## rhombohedral MgZnO2 in R3m, +1.2% uniaxial strain along [11-20]
DFT-PBE results
a: 3.265 Å
lattice parameter c: 15.88 Å
density: 4.099 g cm⁻³
mean nearest-neighbour (NN) spacing: 1.992 Å
shortest Zn–neighbor distance in the first coordination shell: 2.002 Å
maximum first-shell bond length around zinc: 2.016 Å

## tetragonal Li3CuO3 in P42/mnm, -1.5% biaxial strain in the (001) plane
DFT-PBE results
remark: doubtful
calculated Eg^dir: 1.191 eV

## monoclinic CuSbCl4 in C2/m
PBE+D3(BJ) results
electron effective mass: 0.71 m₀

## cubic TaGe in F-43m
LDA (VWN) results
density of states within about 0.2 eV of the Fermi energy: 0.846 states/eV per atom
mean Fermi speed: 3.769 10⁵ m/s

## orthorhombic MnFe2Co4Ni5 in Pmm2
DFT-PBE results
atomic volume: 11 Å³ per atom

## tetragonal BaMn2Bi2 in I4/mmm
DFT-PBEsol results
largest local magnetic moment (spin contribution): 3.700 Bohr magnetons
experimental value: ordered moment = 3.83 μB (ThCr2Si2-type, single crystal, for Mn, 4 K, single-crystal neutron diffraction)

## T2-MgAl2C2 in P-3m1, +1.2% biaxial strain in the (0001) plane
DFT-PBEsol results
out-of-plane strain normal to (0001): -0.510 %

## Pt3SeS5 in P3m1, +3% biaxial strain in the (0001) plane
rev-vdW-DF2 results
remark: doubtful
density of states within about 0.2 eV of the Fermi energy: 0.120 states/eV per atom